Computed values

Compound	Symmetry	Case	experiment	Theory	Remark	Result
MnPtNi6	No. 225	+2.4% biaxial strain in the (111) plane	-	PBEsol	-	lattice constant a 7.210 Å; density 10.68 g/cm³; mean distance to the nearest neighbour 2.517 Å; shortest distance from Pt to its first shell of neighbours 2.517 Å; longest distance from Pt to its first shell of neighbours 2.580 Å; strain normal to the (111) plane -1.386 %
MgZn5O6	Cm	-1.2% biaxial strain in the (001) plane	-	rigid-ion Morse (force field)	-	energy relative to the unstrained cell 1.961 meV/atom; mean in-plane stress, positive in tension -2.294 GPa
ordered HgSe0.5Te0.5	No. 160	+1% biaxial strain in the (10-10) plane	-	PBEsol	-	lattice constant c 22.12 Å; density 7.909 g/cm³; mean distance to the nearest neighbour 2.701 Å; shortest distance from Se to its first shell of neighbours 2.654 Å; longest distance from Se to its first shell of neighbours 2.714 Å; strain normal to the (10-10) plane -1.156 %
PtCd2	Fm-3m	on the lattice of PtGa2	-	PBE	-	mean distance to the nearest neighbour 2.602 Å; mean distance from the Cd site to its 4 nearest neighbours 2.602 Å
α-tin	-	at 3 GPa	-	PBE	doubtful	density of states within about 0.2 eV of the Fermi level 0.054 states/eV per atom
BaAg2S2	No. 164	-	-	PBEsol	-	theoretical smallest direct gap 0.790 eV
ScYAl2N4	No. 6	-	-	PBE	-	formation energy -1.4 eV per atom
AuScPb2	No. 225	-	-	PBEsol	-	volume 23 Å³ per atom
Mo3Se5S	-	two-dimensional structure	-	HSE03	doubtful	ionization energy 5.8 eV
InGa3TeSe3	No. 156	-	-	PBE+D3(BJ)	without LO-TO splitting	highest zone-center phonon 288 cm⁻¹
HgZn3Se2Te2	No. 25	-	-	r²SCAN	-	longest distance from Hg to its first shell of neighbours 2.797 Å
RuNiGe2	No. 123	+3% biaxial strain in the (001) plane	-	SevenNet-0 (machine-learned potential)	-	energy relative to the unstrained cell 5.362 meV/atom; mean in-plane stress, positive in tension 1.764 GPa
2H-silicon carbide	No. 186	-	band gap = 3.3 eV (2H)	PBE0@PBE	-	theoretical band gap 3.8 eV
Ta2Mo2O11	No. 166	at 4 GPa	-	optB86b-vdW	-	theoretical smallest direct gap 2.743 eV
Na5NiSC2	No. 123	-	-	LDA	-	largest spin moment on one atom 0.480 μB
ordered Mo0.5W0.5O3	No. 38	+1.6% biaxial strain in the (001) plane, other dimensions held	-	PBE	-	energy relative to the unstrained cell 7.615 meV/atom; mean in-plane stress, positive in tension 5.046 GPa
Mg3Cu2O4Cl2	No. 139	at 12 GPa	-	r²SCAN	-	change in volume -15.88 %
ordered ZrSe1.5Te0.5	No. 156	-	-	PBE+D3(BJ)	-	formation energy -1.1 eV per atom
vacancy-ordered double perovskite cesium hafnium iodide	-	-	-	MACE-MPA-0 (machine-learned potential)	-	formation energy -1.4 eV per atom
ordered PbSe0.25Te0.75	No. 123	-	-	PBEsol	-	formation energy -0.4 eV per atom
antifluorite rubidium sulfide	No. 225	-1% biaxial strain in the (001) plane	unstrained Rb2S (Fm-3m): volume = 37.31 Å³/atom (diffraction)	r²SCAN	-	volume 39 Å³ per atom
Co2CuNi	No. 65	-	-	PW91	-	density of states within about 0.2 eV of the Fermi level 1.122 states/eV per atom; mean Fermi velocity 2.687 10⁵ m/s; spin polarisation near the Fermi level -71.23 %; largest spin moment on one atom 1.662 μB
Al4PSbAs2	I-4	+2.4% biaxial strain in the (001) plane, other dimensions held	-	PBEsol	doubtful	mean electronic relative permittivity 10.37; long-wavelength refractive index (mean over directions) 3.221
PbCdS2	No. 123	at 1.5 GPa	-	CHGNet 0.3.0 (machine-learned potential)	-	volume 24 Å³ per atom